Computed values

In7P2As5 [R3m] / r2SCAN / volume per atom 27.7 Å^3/atom
Ni [Fm-3m] / EAM (force field) / volume per atom 10.9 Å^3/atom; vs experimental value: volume = 10.94 Å³/atom (diffraction)
K2SbNbO6 [P4/mmm], at 5 GPa / PET-MAD-S 1.6+D3(BJ) (machine-learned potential) / volume per atom 12.2 Å^3/atom
NaDyPd6O8 [Pm-3] / PBEsol / volume per atom 11.7 Å^3/atom